Calculated properties

Within optB88-vdW, Sb replacing Bi (6-fold site) in pilsenite (Bi₄Te₃) (3.57% Sb substitution) is found to have a computed highest occupied to lowest unoccupied eigenvalue gap of 0.000 eV.

Within optB88-vdW, Ir replacing Sn in Sr₂SnO₄ in P4₂/ncm (1 out of 4) (remark: doubtful) is found to have a computed largest energy gap near the Fermi level of 0.993 eV. In experiments on undoped Sr2SnO4 (Cmce), the optical gap is 4.6 eV (roughly, at an unstated temperature, by optical absorption).

Within PET-OMAD-S (machine-learned potential), GaAl3As2PBi in Cm is found to have a G_Hill of 30.28 GPa, an isotropic Young's modulus in the Voigt–Reuss–Hill (VRH) scheme of 77.82 GPa, a largest normal-mode wavenumber at the simulation cell's Brillouin-zone center of 374.0 1/cm, an alloy formation enthalpy from the R3m parent compounds GaAl₃P₃Bi and GaAl₃As₃Bi of 2.028 meV/atom, a ν_VRH of 0.285 and a polycrystalline longitudinal sound velocity of 4.655 km/s.

Within r2SCAN+rVV10, the (0 0 1) surface plane of V₁₁Co in Immm (slab thickness = 18.4 Å) is found to have a N(E) within ~0.2 eV of EF of 1.205 states/eV per atom.

Sn4S6SeTe in R3m was studied in DFT-r2SCAN, where its formation energy from the elements equals -0.42 eV per atom.

Ta replacing Nb (next to 8 Nb) in Nb₉Mo₇ in Pm3̄m (1 out of 18) was studied in DFT-HSE06, where its ΔE_sub equals 0.01 eV.

Within GAM, Ga₂AlN₂P in Imm2 (remark: doubtful: it includes the strain energy of another functional's geometry) is found to have a formation energy from the elements of -0.12 eV per atom.

Within r2SCAN+D3(BJ), the (0001) surface plane of PdCu₃ in P6₃/mmc (slab thickness = 8.4 Å) is found to have a specific surface energy of 2.06 J m⁻².

Within TASK, the (100) surface of BiVO4 in C2 (12.6 Å film) is found to have an ionisation energy of 8.03 eV.

Within rev-vdW-DF2, a neutral Al monovacancy (site 3 of 3) in WAl₃ in Pmm2 (32-atom simulation cell, Al-rich chemical potentials) (remark: doubtful: it includes the strain energy of another functional's geometry) is found to have a formation enthalpy of 1.80 eV.

Within HSE12, a (11-20) film of LaY4Al2 (about 8 Å thick (on the ordered crystal's own axes), with Cd for the outermost Al) is found to have a N(E) within ~0.2 eV of EF of 0.719 states/eV per atom.

Within DFT-r2SCAN, a neutral Sn vacancy (site 3 of 6) in CoAu2Cu3Sn6 in P3m1 (36-atom cell) is found to have an avg. 1NN radial relaxation around the defect (+ outward, − inward) of -0.045 Å and a max. displacement of host atoms of 0.087 Å.

Within DFT-r2SCAN, a neutral Ge vacancy (site 5 of 6) in Sn4Ge3 in P1 (28-atom cell, Ge-rich) is found to have a formation enthalpy of 1.47 eV.

The (010) surface of NbVO5 in P21/m (9.2 Å film) was studied in DFT-r2SCAN, where its ionisation energy equals 6.85 eV.

Ni₂Fe₂CoPd₂ in Pm was studied in DFT (LDA), where its total magnetic moment per atom equals 1.30 μ_B/atom.

Ti replacing Sc (next to 12 Al, 3 La and 1 Sc) in LaSc₃Al₈ in Cm (1 out of 9) was studied in DFT-PBEsol, where its N(E) within ~0.4 eV of EF equals 0.599 states/eV per atom.

Ag₂CuSn in P4/mmm was studied in DFT-PBEsol, where its N(E) within ~0.4 eV of EF equals 0.291 states/eV per atom.

Within DFT-HSE06, CsK₁₁Ga₁₂H₁₂ in C2/m (middle pair) (remark: doubtful: it includes the strain energy of another functional's geometry) is found to have a pair interaction energy (negative = attractive) of 0.157 eV.

Within DFT-r2SCAN, a (001) film of HfTi2Sb (about 8 Å thick (on the ordered crystal's own axes), with Zr for the outermost Ti) is found to have a N(E) within ~0.2 eV of EF of 0.702 states/eV per atom, a DOS spin polarization near EF of -4.69 % and a largest local spin magnetic moment μ_spin of 0.897 μB.

Within HSE06+D3, ordered BTe₀.₇₅Se₀.₂₅S in P1 is found to have a mh* (harmonic average over directions) of 0.561 mₑ.

Within AM05, ordered Sr₀.₅Ca₀.₅RuPb₂O₆ in P1̄ (remark: doubtful: it includes the strain energy of another functional's geometry) is found to have a formation energy from the elements of -1.45 eV per atom.

Within DFT-HSE06, BaPtZn in P6₃/mmc is found to have a N(E) within ~0.4 eV of EF of 0.353 states/eV per atom.

Cu substituting for Fe in Rb2FeSe2O6 in R-3m (1 in 4) was studied in DFT-r2SCAN, where its lattice parameter along the a axis equals 5.597 Å, its unit-cell edge length c equals 19.45 Å, its average distance from the dopant site to its 6 nearest neighbors equals 2.310 Å and its ΔV/V (per-atom volumes) equals 0.042 %.

The (1 0 0) surface plane of MgLa₂Co₂ in C2/m (slab thickness = 8.7 Å) was studied in DFT-r2SCAN, where its work function Φ equals 2.81 eV.